Simulation summary

PbGeAs2 in I-42d, no. 122 by r2SCAN meta-GGA (remark: doubtful: differences from other cells or methods may come from unequal k-meshes, smearings or other settings; without LO-TO splitting) → highest Γ-point phonon frequency 268 cm-1
Al5PAs4 in I-4m2 by DFT (PBEsol) (remark: without LO-TO splitting) → highest Γ-point phonon frequency 428 cm-1
MgCrO4 in P21/c, on the lattice of MgMoO4 by HSE06 hybrid DFT (remark: without LO-TO splitting) → highest Γ-point phonon frequency 1018 cm-1
AgAu4Sn in F-43m, no. 216 by MACE-MPA-0 (machine-learned potential) (remark: without LO-TO splitting) → highest Γ-point phonon frequency 197 cm-1
Hf4AlN2Te in P-6m2, no. 187 by DFT (PBEsol) (remark: without LO-TO splitting) → highest Γ-point phonon frequency 512 cm-1
AlZn3 in R-3m, no. 166, (0001)-plane biaxial strain: +3% by HSE06 hybrid DFT (remark: doubtful: differences from other cells or methods may come from unequal k-meshes, smearings or other settings; without LO-TO splitting) → highest Γ-point phonon frequency 276 cm-1
Cd2AsI in I-42d, no. 122 by HSE06 hybrid DFT (remark: without LO-TO splitting) → highest Γ-point phonon frequency 245 cm-1
YVO4 in I41/amd, +1.5% shear strain between [001] and [100] by DFT (PBEsol) (remark: without LO-TO splitting) → highest Γ-point phonon frequency 901 cm-1; vs measured: unstrained YVO4 (I41/amd): highest zone-centre phonon = 891 cm⁻¹ (powder, FT-Raman)
B3N2As in I-4m2, no. 119, pressure: 5 GPa by r2SCAN meta-GGA (remark: without LO-TO splitting) → highest Γ-point phonon frequency 1026 cm-1
Ti2NbAl2 in Amm2, no. 38 by PET-OMAD-S (machine-learned potential) (remark: without LO-TO splitting) → highest Γ-point phonon frequency 293 cm-1
α-tetraphosphorus pentasulfide by r2SCAN+D3(BJ) (remark: without LO-TO splitting) → highest Γ-point phonon frequency 681 cm-1
NiCuSn4 in P4/mmm, no. 123, +3.6% shear, axes [110] and [001] by SevenNet-0 (machine-learned potential) (remark: without LO-TO splitting) → highest Γ-point phonon frequency 137 cm-1
Ga5As4Sb in R3m, no. 160, pressure: 6 GPa by GFN1-xTB (tight binding) (remark: without LO-TO splitting) → highest Γ-point phonon frequency 286 cm-1
Hg3ZnS3Te in R3m, no. 160 by PET-MAD-S 1.6 (machine-learned potential) (remark: without LO-TO splitting) → highest Γ-point phonon frequency 282 cm-1
V3B4 in Immm, no. 71, uniaxial [100] strain of -1% by DFT (PBEsol) (remark: without LO-TO splitting) → highest Γ-point phonon frequency 923 cm-1
SrBi2S6 in P-31m, +2% uniaxial strain along [1-100], other dimensions held by r2SCAN meta-GGA (remark: without LO-TO splitting) → highest Γ-point phonon frequency 293 cm-1